{"compound": "Zn2Cd3Sn3O8", "space_group": "C2", "method": "SevenNet-0+D3(BJ) (machine-learned potential)", "volume [Å^3/atom]": 15.2}
{"compound": "laurite (RuS2)", "system": "-4.5% uniaxial strain along [111]", "experiment": "unstrained RuS2 (Pa-3): volume = 14.72 Å³/atom (diffraction)", "method": "PET-OMAD-S (machine-learned potential)", "volume [Å^3/atom]": 14.2}
{"compound": "ordered AlSe0.25S0.75", "space_group": "Pm", "method": "r²SCAN", "volume [Å^3/atom]": 24.0}
{"compound": "ordered Si2.5Ge0.5C2", "space_group": "R3m", "system": "at 12 GPa", "method": "PET-OMat-S (machine-learned potential)", "remark": "doubtful: the cells may differ in a second way, such as a distortion that only some of them made, so their differences needn't come from the stated change", "volume [Å^3/atom]": 11.2}
{"compound": "La4MgOS6", "space_group": "P63mc", "system": "+2% uniaxial strain along [0001]", "method": "MACE-MPA-0 (machine-learned potential)", "volume [Å^3/atom]": 22.6}
{"compound": "gamma-CuBr", "system": "+0.8% uniaxial strain along [110]", "experiment": "unstrained CuBr (F-43m): volume = 23.09 Å³/atom (diffraction)", "method": "BLYP", "volume [Å^3/atom]": 26.2}
{"compound": "bcc Ag", "experiment": "Ag (Fm-3m): volume = 17.05 Å³/atom (293 K, diffraction)", "method": "PBE", "volume [Å^3/atom]": 18.0}
{"compound": "MgCdZnS3", "space_group": "P3m1", "method": "PBEsol", "volume [Å^3/atom]": 17.6}
{"compound": "2H-Si0.5Ge0.5", "method": "GFN1-xTB (tight binding)", "volume [Å^3/atom]": 23.2}
{"compound": "ZnB4Sn", "space_group": "Pmmm", "system": "at 8 GPa", "method": "PBEsol", "volume [Å^3/atom]": 9.9}
{"compound": "ordered In0.5Ga0.5N", "space_group": "Cm", "system": "-1.5% biaxial strain in the (010) plane", "method": "PBEsol", "volume [Å^3/atom]": 13.1}
{"compound": "Ti2CN", "space_group": "P4/mmm", "system": "+3% biaxial strain in the (001) plane", "method": "PBE", "volume [Å^3/atom]": 10.3}